Computed values

FeCo (Pmma) | EV93 | magnetic moment per atom: 1.98 μB per atom [experiment: Fe0.5Co0.5 (Pm-3m): saturation moment per atom = 2.42 μB (magnetization)]
ordered Na0.75Li0.25CaTlSn (P-43m) | HSE | formation energy: -0.38 eV atom⁻¹